{"formula": "cubic As1 F6 Na1", "sg": "Fm3̄m", "xc": "HSE06", "calculated band gap E_g [eV]": 8.11}
{"formula": "rhombohedral Ca1 Cs4 F12 Mg3", "sg": "R3̄m", "xc": "r²SCAN", "electronic dielectric constant": 2.22, "minimum optical phonon frequency at q = 0 [1/cm]": 63, "highest optical phonon frequency for q → 0 including the nonanalytic term [1/cm]": 550}
{"formula": "triclinic Cl6 O1 S1 Zr1", "sg": "P1̄", "xc": "r²SCAN+rVV10", "calculated band gap E_g [eV]": 3.60}
{"formula": "orthorhombic Br1 Ca1 Cl1", "sg": "Pca2₁", "xc": "r²SCAN+rVV10, at 0 K, by one route", "spontaneous polarization P_s [μC/cm²]": 21.6}
{"formula": "LiTi4Si4", "sg": "Pm", "xc": "r²SCAN", "magnetic moment [μB/atom]": 0.00}
{"formula": "LiOCN", "sg": "R3m", "xc": "r²SCAN", "magnetic moment [μB/atom]": 0.00}
{"formula": "tetragonal As1 Cs1 In1", "sg": "P4/nmm", "xc": "r²SCAN+rVV10", "volume per atom [A^3/atom]": 34.3}
{"formula": "Cs2NiF6", "sg": "Fm-3m", "xc": "r²SCAN+U", "volume per atom [A^3/atom]": 19.5}
{"formula": "OsB2", "sg": "P63/mmc", "xc": "r²SCAN", "ρ_calc [g cm⁻³]": 12.98, "decomposition energy ΔE_d (compound minus competing phases) [meV atom⁻¹]": 13, "E_coh [eV/atom]": 7.05, "N(E_F) [per eV per atom]": 0.31, "measured": "OsB2 (orthorhombic, Pmmn): density 12.83 g/cm³ (theoretical density from lattice)"}
{"formula": "LiCu4Be", "sg": "P-6m2", "xc": "r²SCAN", "magnetic moment [μB/atom]": 0.00}
{"formula": "thenardite (Na₂SO₄)", "xc": "r²SCAN+rVV10", "remark": "without LO-TO splitting", "maximum zone-center phonon frequency (no LO-TO splitting) [1/cm]": 1153, "measured": "highest zone-centre phonon 1154 cm⁻¹ (thenardite, Raman spectroscopy)"}
{"formula": "monoclinic Br2 Pd1 Pt1 Se1", "sg": "Cm", "case": "temperature: 300, bands: hse06, carriers: electrons, doping: 19", "xc": "AMSET (r²SCAN's bands fitted to HSE06's, with spin-orbit coupling)", "fraction of electron scattering due to polar phonons in the pure crystal at 300 K [%]": 87, "electron POP scattering rate at 300 K (undoped crystal) [per ps]": 53.2, "n-type electrical conductivity from AMSET at a carrier density of 10¹⁹ cm⁻³ and T = 300 K [S/cm]": 123, "Seebeck coefficient calculated with AMSET at 300 K and an electron concentration of 10¹⁹ cm⁻³ [uV/K]": -288}
{"formula": "monoclinic Ga2 In1 Lu1 O6", "sg": "Cm", "xc": "DD-r²SCANH with spin-orbit coupling", "calculated band gap E_g [eV]": 5.22}
{"formula": "tetragonal Cr1 Nd1 O4 Sr1", "sg": "I4mm", "xc": "r²SCAN+U", "remark": "4f moments left out", "largest local moment [μ_B]": 2.32, "spontaneous magnetization [T]": 0.00, "energy by which FM order is favored over the best competing order [meV per magnetic atom]": -82}
{"formula": "tetragonal Au1 C4 N4 Tl1", "sg": "I4₁/a", "xc": "r²SCAN", "formation energy per atom [eV/atom]": 0.49}
{"formula": "triclinic La17 O48 Sc15", "sg": "P1̄", "xc": "r²SCAN", "ρ_calc [g cm⁻³]": 5.81, "decomposition energy ΔE_d (compound minus competing phases) [meV atom⁻¹]": 18}
{"formula": "monoclinic F1 K1 O2 Se1", "sg": "Pc", "xc": "r²SCAN", "formation energy per atom [eV/atom]": -1.63}
{"formula": "Zr2CoIrBi2", "sg": "P-4m2", "xc": "HSE06", "calculated minimum direct band gap [eV]": 1.35}
{"formula": "trigonal Al2 Mg1 Si2", "sg": "P3̄m1", "xc": "PBEsol", "bulk resistivity at room temperature [uOhm cm]": 46.1}
{"formula": "tetragonal Li5 Mg1 Sn2", "sg": "I4̄2d", "xc": "r²SCAN", "magnetic moment [μB/atom]": 0.00}
{"formula": "tetragonal P2 Ta1 Ti1 Zr2", "sg": "P4̄m2", "xc": "r²SCAN", "volume per atom [A^3/atom]": 16.8}
{"formula": "rhombohedral Ge1 I6 Sn1 Tl2", "sg": "R3", "xc": "optB86b-vdW", "ρ_calc [g cm⁻³]": 5.47, "decomposition energy ΔE_d (compound minus competing phases) [meV atom⁻¹]": 53}
{"formula": "monoclinic Al6 Ge4 Mg6 S19", "sg": "Pm", "xc": "r²SCAN+rVV10", "volume per atom [A^3/atom]": 21.0}
{"formula": "Y4Nb3O12(AsO4)", "sg": "C2", "xc": "r²SCAN+rVV10", "volume per atom [A^3/atom]": 12.1}